Simulation summary

When PdAuAl2 (P-3m1, trigonal) is calculated with DFT-PBEsol (remark: doubtful: two programs disagree under PBEsol), the C33 is 220.5 GPa. When Hf2TaSe6 (R-3, rhombohedral) ((0001) biaxial strain, ε = +1.6%) is calculated with rev-vdW-DF2, the cell volume per atom is 24 Å³ per atom. When HgAsSb (P3m1, trigonal) is calculated with DFT-PBEsol, the theoretical VBM–CBM gap is 0.0 eV. When Te (P3_121, trigonal) (+1.2% uniaxial strain parallel to [0001]) is calculated with PBEsol+D3 (remark: doubtful: it relaxed to a cell whose proportions differ from the given one's by over 8%), the strain energy Es is 0.918 meV atom⁻¹ and the axial stress under uniaxial loading (tensile positive) is 0.761 GPa. When C3BrN (P2_1/m, monoclinic) (at a pressure of 4 GPa) is calculated with HSE06+D3, the theoretical VBM–CBM gap is 4.2 eV. We ran DFT-r2SCAN on BaIrPb (P4/nmm, tetragonal) and found that its ΔHf is -0.3 eV/atom. When HfMnRhCu (P-42m) is calculated with DFT-PBEsol, the magnetic moment per atom is 0.9 μ_B/atom. When Pd2Ge3 (P6_3/mmc, hexagonal) is calculated with DFT-HSE06, the frequency of the lowest Γ-point optical mode (negative values denote imaginary frequencies) is 30.13 cm⁻¹. We ran r2SCAN+D3(BJ) on PtCuF4 (Immm, orthorhombic) (-1.5% uniaxial strain parallel to [100]) and found that its N(E) within ~0.2 eV of EF is 0.252 states/eV per atom, its spin polarization around the Fermi energy is -82.70 % and its maximum spin magnetic moment on a single atom is 0.555 μ_B. When famatinite-type Cu3SbSe4 is calculated with DFT-PBEsol, the N(E) within ~0.2 eV of EF is 0.326 states/eV per atom. When Fe3Ge (P63/mmc) is measured, the volume is 12.21 Å³/atom (diffraction). We ran mBEEF on Fe3Ge (Pm-3n, cubic) and found that its cell volume per atom is 12 Å³ per atom. When Ni8N (Fm-3m, cubic) (+1.5% uniaxial strain parallel to [001]) is calculated with DFT-HSE06 (remark: doubtful: the run may have ended in a false, metastable or unconverged electronic or spin state), the magnetic moment per atom is 0.6 μ_B/atom. When Sn3Ge2Si7 (P3m1) (-1% biaxial strain in the (11-20) plane) is calculated with DFT-r2SCAN, the cell volume per atom is 24 Å³ per atom. We ran MACE-MPA-0 (machine-learned potential) on Pb2GeO4 (I4/mmm, tetragonal) (remark: without LO-TO splitting) and found that its highest Γ-point phonon frequency is 523 cm⁻¹. When CdSiBr6 (R-3, rhombohedral) is calculated with AM05, the CBM effective mass is 0.33 m0. When FeIr4 (C2/m, monoclinic) is calculated with PBEsol+DMFT, the highest long-lived on-site d-electron moment in the paramagnetic (PM) phase is 1.280 μ_B, the largest instantaneous d-shell magnetic moment is 2.189 μ_B and the QP mass enhancement is 1.756.